DFT results

- zinc metatitanate [Pnma]: MACE-MPA-0+D3(BJ) (machine-learned potential) average volume per atom 10.0 A^3/atom
- C18H10F3NO6S4 [P-1]: rVV10 average volume per atom 11.4 A^3/atom; vs expt.: volume = 11.74 Å³/atom (300 K, diffraction)
- HgCdSeTe [P3m1], -1.2% uniaxial strain along [1-100]: r2SCAN average volume per atom 32.3 A^3/atom
- IrCuAl$_2$ [Cmme]: r2SCAN average volume per atom 13.3 A^3/atom
- alpha-tetrafluoromethane, under 2 GPa: r2SCAN+D3(BJ) average volume per atom 10.9 A^3/atom; vs expt.: CF4 (C2/c) at ambient pressure: volume = 13.28 Å³/atom (diffraction)
- In2TiF6 [C2/m]: OFR2 average volume per atom 17.0 A^3/atom
- HfPdCu [I4mm]: r2SCAN average volume per atom 15.9 A^3/atom
- C15 ZrCo$_2$ [Fd$\bar{3}$m]: PBEsol average volume per atom 13.1 A^3/atom; vs expt.: volume = 13.89 Å³/atom (diffraction)
- Ga4TeSe3 [Cm], +0.8% uniaxial strain along [010]: PET-OMat-S+D3(BJ) (machine-learned potential) average volume per atom 26.1 A^3/atom
- VCo$_3$ [I4/mmm]: MACE-MPA-0 (machine-learned potential) average volume per atom 11.1 A^3/atom; vs expt.: VCo3 (P6/mmm): volume = 11.21 Å³/atom (diffraction)
- TiAlO3 [Pnma], +1.5% biaxial strain in the (001) plane: PET-OMat-S (machine-learned potential) average volume per atom 9.5 A^3/atom
- TaMo$_4$Se$_{10}$ [P1], under 1.5 GPa: rev-vdW-DF2 average volume per atom 19.9 A^3/atom
- CBrN [Pmmn]: vdW-DF3-opt1 average volume per atom 20.7 A^3/atom
- γ''-NbNi$_3$, +1.5% biaxial strain parallel to (001): PET-MAD-S 1.6 (machine-learned potential) average volume per atom 12.2 A^3/atom; vs expt.: unstrained NbNi3 (I4/mmm): volume = 12.14 Å³/atom (diffraction)
- δ-Pd$_2$Al$_3$ [P$\bar{3}$m1], uniaxial [1$\bar{1}$00] strain of -2%: MEAM (force field) average volume per atom 14.8 A^3/atom
- Mn$_7$Fe$_2$O$_6$ [C2/m]: PBEsol (remark: doubtful) average volume per atom 10.1 A^3/atom
- CCl$_3$F [Pnma]: r2SCAN+D3(BJ) average volume per atom 22.5 A^3/atom
- MgSc$_2$Rh [P4/mmm]: PBEsol average volume per atom 19.6 A^3/atom
- Ga7P4Sb3 [R3m], -1.5% biaxial strain in the (11-20) plane: PET-OMat-S (machine-learned potential) average volume per atom 24.1 A^3/atom
- BGa3Al3Sb7 [R3m]: PBEsol average volume per atom 27.4 A^3/atom
- TaRh$_2$Al [P4/mmm]: PBEsol average volume per atom 14.2 A^3/atom
- SrCa$_3$Ir$_2$Ag$_2$N$_2$ [Fmmm]: r2SCAN average volume per atom 20.0 A^3/atom
- Cd$_2$Zn$_5$S$_4$Se$_3$ [R3m]: r2SCAN average volume per atom 22.5 A^3/atom
- LaRhH$_6$ [R$\bar{3}$m]: MACE-MPA-0 (machine-learned potential) average volume per atom 9.4 A^3/atom
- Cd2Sn2SiO8 [C2/m], at 7.5 GPa: MACE-MPA-0 (machine-learned potential) average volume per atom 12.4 A^3/atom
- Cd$_4$SSe$_2$Te [I$\bar{4}$2m]: r2SCAN average volume per atom 29.4 A^3/atom
- C8H4Br2O2 [C2/c]: rVV10 average volume per atom 12.8 A^3/atom; vs expt.: volume = 13.29 Å³/atom (200 K, diffraction)
- BaPbSc$_4$O$_8$ [F$\bar{4}$3m]: PBEsol average volume per atom 14.5 A^3/atom
- Pd4CuGa [C2/m]: PET-OMAD-S (machine-learned potential) average volume per atom 13.8 A^3/atom
- MgCd$_3$SeTe$_3$ [R3m]: LDA average volume per atom 31.4 A^3/atom
- NbMoSi2C4 [P3m1], P3m1 order with 40% unlike pairs: r2SCAN average volume per atom 12.0 A^3/atom
- CaTiH$_4$ [R$\bar{3}$m]: optB88-vdW average volume per atom 9.4 A^3/atom